{"formula": "3R-MoS2", "sg": "R3m", "case": "sheet, 4 layers", "xc": "LDA", "remark": "doubtful", "valence band maximum below the vacuum level [eV]": 5.26, "lab value": "MoS2 (2H monolayer, P63/mmc): ionisation energy 6.02 eV (monolayer, UPS)"}
{"formula": "(110) niobium surface", "sg": "Im3̄m, no. 229", "case": "11.7 Å thin film", "xc": "PBE", "work function Φ [eV]": 4.50, "lab value": "work function 4.63 eV ((110) face)"}